DFT results

Compound, Space group, System, Functional, Remark, Result, observed
monoclinic Pb6S5Se, #12, at 1 gigapascals, DFT (LDA), -, mean atomic volume 24.5 Å3/atom, -
tetragonal HfTiO4, #113, -, DFT (r2SCAN), -, ΔEf -3.52 eV per atom, "HfTiO4 (orthorhombic alpha-PbO2 type, disordered, Pbcn): formation enthalpy = -2034 kJ/mol, or -3.513 eV/atom (powder, 298 K, oxide-melt solution calorimetry with tabulated oxide enthalpies)"
AlI3, -, sheet, DFT (PBEsol), without LO-TO splitting, ω_max(Γ) 348 cm⁻¹, -
tetragonal CdMg4O5, #119, +1.6% (001) biaxial strain, DFT (r2SCAN), -, out-of-plane strain ε⊥ for the (001) orientation -2.586 %, -
tetragonal Ru5Cu2Al7, #123, +2.4% (001) biaxial strain, DFT (r2SCAN), doubtful, strain energy per atom 16.38 meV atom⁻¹, -
Hf7CN6, R-3m, -1% biaxial strain in the (0001) plane, DFT (PBEsol), -, mean atomic volume 11.3 Å3/atom, -
SnCrO2F2, C2/c, -, PBE+U, -, mean atomic volume 14.4 Å3/atom, -
GaAlPSb, R3m, -, PET-OMAD-S+D3(BJ) (machine-learned potential), -, ΔEf -0.21 eV per atom, -